DFT results

We ran rVV10 on BiSbS2Te in #10 (remark: doubtful: the cell and its end members may not have kept one structure) and found that its alloy formation enthalpy from the R-3m parent compounds Bi2S2Te and Sb2S2Te is 0.230 meV/atom.

We ran r2SCAN meta-GGA on TiNbCN in #25 and found that its electron-phonon coupling constant λ is 1.066 and its conduction-electron mean free path at room temperature is 1.756 nm.

When KLi5H4At2 in C222 is calculated with DSH, the calculated smallest direct gap is 5.286 eV.

We ran HSE06 hybrid DFT on NiIn2 in #225 and found that its volume per atom is 19.5 A^3/atom.

When CaScCu2Pb2 in #164 (biaxial ε_∥ = +1%, (0001) plane) is calculated with r2SCAN meta-GGA, the length of lattice vector a is 4.548 Å, the c is 7.464 Å, the D_calc is 7.780 g cm⁻³, the mean nearest-neighbor separation is 2.819 Å, the shortest Ca–neighbor distance in the first coordination shell is 3.299 Å and the distance from Ca to its farthest first-shell neighbor is 3.732 Å.

When Cd4SnSiO8 in I-4 is calculated with DFT (PBEsol), the lowest optical phonon frequency at Γ (imaginary shown as negative) is 44.74 1/cm.

When CdCN2 in R-3m (+1.2% shear strain between [11-20] and [1-100]) is calculated with r2SCAN meta-GGA, the E(ε) − E(0) is 0.178 meV/atom and the shear stress is 0.360 GPa.

We ran r2SCAN meta-GGA on Ag2SnS2Se in #36 and found that its calculated energy band gap is 0.46 eV.

When LaCuGe3 in I4mm is calculated with DFT (PBEsol), the E_form is -0.48 eV atom⁻¹.

When NaNCO in #160 is calculated with DFT (PBEsol) (remark: without LO-TO splitting), the highest optical phonon frequency at Γ is 2268 1/cm.

When LiAgSe in Pmn21 is calculated with PET-OMAD-S (machine-learned potential), the volume per atom is 19.4 A^3/atom.

When Sr2AsBr in #12 is calculated with DFT (PBEsol), the one-third of the trace of the high-frequency dielectric tensor is 6.062 and the static refractive index n(0) averaged over directions is 2.462.

When Y3Au2Ga in #123 is calculated with r2SCAN meta-GGA, the ab-plane electron-phonon resistivity at room temperature is 37.69 μΩ-cm, the c-axis electron-phonon resistivity at room temperature is 48.28 μΩ-cm, the electron-phonon coupling constant λ is 0.529 and the conduction-electron mean free path at room temperature is 4.460 nm.

When KNaGe2H6 in #6 is calculated with SG4, the hole effective mass m_h* harmonically averaged over directions is 1.558 mₑ, the Hill shear modulus is 8.17 GPa, the VRH Young's modulus is 20.23 GPa, the highest zone-center phonon frequency of the computed cell is 1721 1/cm, the isotropic Poisson ratio (VRH) is 0.237 and the v_L (polycrystal) is 3.120 km s⁻¹.

We ran r2SCAN meta-GGA on TiV2Ru in F-43m (remark: without LO-TO splitting) and found that its highest optical phonon frequency at Γ is 285 1/cm.

When PdPt2Sb2 in R-3m (-2% uniaxial strain along [1-100]) is calculated with PET-OMat-S (machine-learned potential), the E(ε) − E(0) is 1.260 meV/atom and the uniaxial stress (tension positive) is -1.066 GPa.

We ran r2SCAN meta-GGA on AuInTeSe in P1 (remark: doubtful) and found that its hole effective mass m_h* harmonically averaged over directions is 1.117 mₑ.

When CaNiPb in #129 is calculated with PET-OMat-S (machine-learned potential), the volume per atom is 23.8 A^3/atom.

When Al4InP3Se3 in #25 is calculated with r2SCAN+D3(BJ)-ATM, the ε(0) is 9.2.

When In5GaS8 in I-4 (at 2 GPa) is calculated with DFT (PBEsol) (remark: without LO-TO splitting), the highest optical phonon frequency at Γ is 313 1/cm.

When AlNbO4 in #216 is calculated with PET-OMat-S (machine-learned potential), the B_0 is 91 GPa.

When LiCaRuGa3 in #160 (biaxially strained by +1.5% in the (0001) plane, cell otherwise fixed) is calculated with HSE06 hybrid DFT, the D(E) averaged from about 0.2 eV below to about 0.2 eV above E_F is 0.474 states/eV per atom, the E(ε) − E(0) is 4.304 meV/atom and the avg. in-plane stress (+ = tension) is 2.488 GPa.

When KLiPtF6 in P312 is calculated with SevenNet-0 (machine-learned potential), the E_form is -2.12 eV atom⁻¹.

When ZrV3C4 in #221 is calculated with PBEsol+DMFT, the long-time d-shell moment in the paramagnet (maximum over sites) is 0.172 Bohr magnetons, the largest instantaneous d-electron local moment is 1.739 Bohr magnetons and the mass enhancement factor is 1.188.

We ran MACE-MPA-0 (machine-learned potential) on Fe9Sn2Si in #71 and found that its B_0 is 170 GPa.

We ran r2SCAN+rVV10 on orthorhombic tridymite (SiO2) in #20 and found that its volume per atom is 14.3 A^3/atom. Experiment gives SiO2 (C2221) a volume of 15.08 Å³/atom (diffraction).

We ran r2SCAN meta-GGA on Ga4BSb5 in #82 and found that its D_calc is 5.672 g cm⁻³, its mean nearest-neighbor separation is 2.474 Å, its length of lattice vector a is 9.392 Å, its c is 5.964 Å and its average Sb-site bond length (first coordination sphere) is 2.474 Å.

When GdPdZn2Al in #44 is calculated with HSE06 hybrid DFT, the D(E) averaged from about 0.2 eV below to about 0.2 eV above E_F is 0.457 states/eV per atom, the near-E_F spin polarization is 0.62 %, the Hill shear modulus is 23.97 GPa, the VRH Young's modulus is 65.80 GPa, the maximum spin magnetic moment on a single atom is 7.188 Bohr magnetons and the isotropic Poisson ratio (VRH) is 0.373.

When LaAl2Si2 in #164 (same cell size and shape as MgAl2Si2) is calculated with DFT (PBEsol), the mean nearest-neighbor separation is 2.530 Å and the La-site bond length averaged over the 6 nearest neighbours is 2.923 Å.

When MgAg2Al2 in C2/m (at 1.5 GPa) is calculated with HSE06 hybrid DFT, the lowest optical phonon frequency at Γ (imaginary shown as negative) is 66.70 1/cm.

When MoP in P63/mmc is calculated with r2SCAN meta-GGA, the volume per atom is 14.4 A^3/atom. Experiment gives MoP (P-6m2) a volume of 14.35 Å³/atom (diffraction).

We ran DFT (PBEsol) on Co2Fe3 in C2/m (+2.4% biaxial strain in the (001) plane) and found that its D(E) averaged from about 0.2 eV below to about 0.2 eV above E_F is 0.797 states/eV per atom, its near-E_F spin polarization is -55.84 %, its maximum spin magnetic moment on a single atom is 2.612 Bohr magnetons, its E(ε) − E(0) is 16.67 meV/atom and its avg. in-plane stress (+ = tension) is 9.733 GPa.